r2SCAN predicts that Pb2ScOsO6 (R3) has an atomic volume of 16.8 Å3/atom.
r2SCAN predicts that GdFeO3-type BaZrS3 has an atomic volume of 24.8 Å3/atom.
r2SCAN+U gives TiV2O5 (C2/c) an atomic volume of 10.5 Å3/atom.
r2SCAN predicts that Cr4ZnGaC2 (P63/mmc) has an atomic volume of 12.0 Å3/atom.
r2SCAN gives Li4O (I41/amd) an atomic volume of 11.6 Å3/atom.
r2SCAN predicts that Nb5CuB3 (C2/m) has an atomic volume of 13.0 Å3/atom.
r2SCAN+rVV10 predicts that TaPtTe3 (P3) has an atomic volume of 26.0 Å3/atom.
r2SCAN gives SnSi5 (Cmce) an atomic volume of 21.5 Å3/atom.
r2SCAN predicts that Cu2Zn2O3 (Pca21) has an atomic volume of 12.0 Å3/atom.
r2SCAN predicts that ordered Sc0.6In0.4N (I4/mmm) has an atomic volume of 11.9 Å3/atom.
r2SCAN+U predicts that CaCrO3 (P4/mbm) has an atomic volume of 10.5 Å3/atom.
r2SCAN+rVV10 gives MgAuInS2 (P4/nmm) an atomic volume of 19.2 Å3/atom.
r2SCAN predicts that BaSnMoO6 (Pna21) has an atomic volume of 13.9 Å3/atom.
r2SCAN predicts that BaCo4N2 (P1) has an atomic volume of 14.4 Å3/atom.
r2SCAN predicts that YPdRuO5 (P21/m) has an atomic volume of 12.8 Å3/atom.
r2SCAN+rVV10 gives BiSI (P3m1) an atomic volume of 32.8 Å3/atom. When BiSI (Pnma) is measured, the volume is 29.62 Å³/atom (diffraction).